Computed values

Q: What does AM05 give for hexagonal S4TaW in No. 187?
A: The density of states within about 0.2 eV of the Fermi level is 0.389 states/eV per atom.

Task: estimate the LDA result for hexagonal BaCdHP in No. 186.
Answer: calculated band gap 1.01 eV

Task: estimate the OFR2 result for rhombohedral NaScTe2 in No. 166.
Answer: volume 28.0 Å³ per atom

Q: What does LDA give for rhombohedral GePd2SiTi2 in No. 160?
A: The volume is 16.3 Å³ per atom.

Task: estimate the MACE-MPA-0 (machine-learned potential) result for tetragonal Co2NbSb2V in No. 115.
Answer: elastic constant C44 56.93 GPa, Poisson's ratio (Hill average) 0.310, longitudinal speed of sound in a polycrystal 5.400 km/s, transverse speed of sound in a polycrystal 2.831 km/s and elastic Debye temperature 366.3 K

Q: What does PET-OMat-S (machine-learned potential) give for InAl2P3 in I-4m2 (+1% biaxial strain in the (001) plane)?
A: The energy relative to the unstrained cell is 1.514 meV/atom and the mean in-plane stress, positive in tension is 1.062 GPa.

Task: estimate the PBEsol result for cubic Na3PSe4 in I-43m.
Answer: energy of formation -0.74 eV per atom

Task: estimate the r2SCAN result for B2 AlRu.
Answer: electron-phonon coupling constant λ 0.381 and electrons' mean free path at 300 K 8.887 nm

Q: What does mBEEF give for triclinic O4Ra3Sr3Te2 in No. 2?
A: The mean electron mass is 0.35 electron masses.

Task: estimate the optPBE-vdW result for BaAgGaGe2 in I-4m2.
Answer: energy of formation -0.38 eV per atom

Task: estimate the MACE-MPA-0+D3(BJ) (machine-learned potential) result for rhombohedral Al4C3 in No. 166.
Answer: lowest optical phonon at the zone centre (negative if imaginary) 162.7 cm⁻¹

Task: estimate the MACE-MPA-0 (machine-learned potential) result for tetragonal AuCuZn2 in No. 123.
Answer: elastic constant C44 58.49 GPa and Poisson's ratio (Hill average) 0.413

Q: What does SevenNet-0 (machine-learned potential) give for rhombohedral CaLu2O6Sn in No. 146?
A: The elastic constant C44 is 63.44 GPa, the Poisson's ratio (Hill average) is 0.306, the longitudinal speed of sound in a polycrystal is 5.440 km/s, the transverse speed of sound in a polycrystal is 2.874 km/s and the elastic Debye temperature is 399.6 K.

Task: estimate the r2SCAN result for orthorhombic GeMg2N4Sn in No. 31.
Answer: mean electron mass 0.20 electron masses

Q: What does PBEsol give for tetragonal CVZr in No. 122?
A: The density of states within about 0.4 eV of the Fermi level is 0.632 states/eV per atom.

Task: estimate the optB86b-vdW result for orthorhombic CTi3 in No. 63.
Answer: density of states within about 0.2 eV of the Fermi level 0.924 states/eV per atom

Q: What does PBEsol give for tetragonal InPd2W in No. 123 (remark: doubtful)?
A: The resistivity from phonons at 300 K (in the basal plane) is 17.63 μΩ cm, the resistivity from phonons at 300 K (along c) is 13.68 μΩ cm, the electron-phonon coupling constant λ is 0.469 and the electrons' mean free path at 300 K is 7.663 nm.

Q: What does PBEsol give for Sr2SnO2S2 in C2/m?
A: The mean electronic relative permittivity is 5.285 and the long-wavelength refractive index (mean over directions) is 2.299.

Q: What does HSE06 give for tetragonal CdS2Zn in No. 115 (+1.6% uniaxial strain along [001], other dimensions held)?
A: The calculated band gap is 2.29 eV.

Q: What does PET-OMAD-S+D3(BJ) (machine-learned potential) give for rhombohedral STeZn2 in No. 160 (+3% biaxial strain in the (10-10) plane)?
A: The energy relative to the unstrained cell is 13.50 meV/atom and the mean in-plane stress, positive in tension is 3.132 GPa.

Task: estimate the r2SCAN result for Ac2YTl3Te6 in C2/m.
Answer: hole mass (harmonic mean over directions) 0.272 m_e and energy of mixing from AcTlTe2 and YTlTe2 in the R-3m structure 9.305 meV/atom

Q: What does HSE06 give for BaIrRhO6 in P312 (remark: doubtful)?
A: The calculated band gap is 0.47 eV.

Task: estimate the HSE06 result for orthorhombic CSiW2 in No. 26.
Answer: volume 12.5 Å³ per atom

Q: What does MS-PBEl give for orthorhombic NiTaW in No. 46?
A: The energy of formation is -0.10 eV per atom.

Q: What does HSE06 give for rhombohedral CrO3Pr in No. 167 (remark: doubtful)?
A: The calculated band gap is 3.77 eV.
When CrO3Pr (Pnma) is measured, the band gap is 3.2 eV (powder, diffuse reflectance).

Task: estimate the MACE-MPA-0 (machine-learned potential) result for monoclinic Se2Te5Zn7 in No. 12.
Answer: energy of formation -0.31 eV per atom

Task: estimate the PET-OMAD-S (machine-learned potential) result for 2H-SeZn (at 2 GPa).
Answer: volume 21.7 Å³ per atom
Measurements on SeZn (P63mc) at ambient pressure find a volume of 22.39 Å³/atom (diffraction).

Task: estimate the MACE-MPA-0 (machine-learned potential) result for tetragonal CoFeNi2 in No. 123 (+2% biaxial strain in the (001) plane).
Answer: volume 11.4 Å³ per atom

Q: What does LDA give for rhombohedral Cd4MgS2Se3 in No. 160 (-4.5% uniaxial strain along [0001], other dimensions held)?
A: The energy relative to the unstrained cell is 14.93 meV/atom and the uniaxial stress, positive in tension is -4.141 GPa.

Q: What does PBEsol give for FeB-type HfSi in No. 62?
A: The energy of formation is -0.90 eV per atom.
Experimentally, it has a formation enthalpy of -34 kcal/mol, or -0.737 eV/atom (298 K, listed as formation energy).

Task: estimate the HSE06 result for rhombohedral BeSTeZn in No. 160 (+1.6% uniaxial strain along [0001]).
Answer: calculated band gap 1.63 eV

Task: estimate the r2SCANh result for orthorhombic O2Te in No. 43 (+1.5% shear strain between [100] and [010]) (remark: doubtful: the step to a band edge, which was taken from another method's bands, may not hold here).
Answer: calculated band gap 4.33 eV
As measured, unstrained O2Te (P41212) has a band gap of 3.58 eV (powder, 295 K, diffuse reflectance).